Ti3ScAs2 (I4mm); DFT (PBEsol); mean atomic volume 16 Å³/atom
VCu3Se4 (P-43m); r2SCAN meta-GGA; mean atomic volume 22 Å³/atom
AgAu3Sn2S4Te2 (P1); DFT (PBEsol); mean atomic volume 26 Å³/atom
ordered ZrSe0.25S1.75 (R3m); GFN1-xTB (tight binding); mean atomic volume 25 Å³/atom
Ru6WMoGe8 (R3); DFT (PBEsol); mean atomic volume 14 Å³/atom
PbMn2I6 (C2/m); r2SCAN+rVV10; mean atomic volume 37 Å³/atom
La6RhCo2 (P-31m); PET-OMat-S (machine-learned potential); mean atomic volume 32 Å³/atom
Cu2Ca2PAs (P-6m2); DFT (PBEsol); mean atomic volume 19 Å³/atom
SnVSe4 (P-1); r2SCAN+D3(BJ); mean atomic volume 23 Å³/atom
RbAmO2F2 (R-3m); DFT (PBEsol); mean atomic volume 17 Å³/atom
InKTe2 (I4/mcm); PET-OMat-S (machine-learned potential); mean atomic volume 36 Å³/atom [expt.: volume 33.53 Å³/atom (diffraction)]
PbZnF6 (R-3); HSE06 hybrid DFT; mean atomic volume 15 Å³/atom [expt.: volume 13.86 Å³/atom (diffraction)]
Ti3Nb3Ge4 (Amm2); PET-OMat-S (machine-learned potential); mean atomic volume 17 Å³/atom
In4NP3 (P3m1); PET-OMat-S+D3(BJ) (machine-learned potential); mean atomic volume 23 Å³/atom
AsO2 (Pnma); HSE06+D3; mean atomic volume 14 Å³/atom [expt.: volume 13.63 Å³/atom (diffraction)]
BiSbP2S2 (P1); HSE06+D3; mean atomic volume 27 Å³/atom
ordered Sn0.5Si0.3Ge0.2 (Cm); SevenNet-0 (machine-learned potential); mean atomic volume 28 Å³/atom
Cd2La2AgKF12 (P-6); r2SCAN meta-GGA; mean atomic volume 14 Å³/atom
CuAuCs2Se2 (C2/m); r2SCAN meta-GGA; mean atomic volume 38 Å³/atom
IrWHf2O8 (Cmm2); DFT (PBEsol); mean atomic volume 12 Å³/atom
V2Ti2Si3 (C2/m); r2SCAN meta-GGA; mean atomic volume 14 Å³/atom
Cs3RbAu4O4 (Imm2); DFT (PBEsol); mean atomic volume 26 Å³/atom
CrTaP (P-62m); DFT (PBEsol); mean atomic volume 13 Å³/atom
RuNbZrC (P-6m2); DFT (PBEsol); mean atomic volume 14 Å³/atom
Co2Ti3Si3 (Cmcm); DFT (PBEsol); mean atomic volume 13 Å³/atom
BiSc2Y2Te3 (Cmmm); SOGGA11; mean atomic volume 28 Å³/atom
Ga3In2As4Sb (I-4m2); PET-MAD-S 1.6+D3(BJ) (machine-learned potential); mean atomic volume 26 Å³/atom
Hg2AgYb3Ge3 (Amm2); MACE-MPA-0 (machine-learned potential); mean atomic volume 23 Å³/atom
SnLa2I2 (P-3m1); PET-OMat-S+D3(BJ) (machine-learned potential); mean atomic volume 39 Å³/atom
AgBaF6 (C2/m); SevenNet-0 (machine-learned potential) (remark: doubtful); mean atomic volume 16 Å³/atom
Sc6IrO12 (R-3); HSE06 hybrid DFT; mean atomic volume 11 Å³/atom
sanguite (KCuCl3) (P21/c); DFT (PBEsol) (remark: not the ground state); mean atomic volume 24 Å³/atom [expt.: volume 24.06 Å³/atom (diffraction)]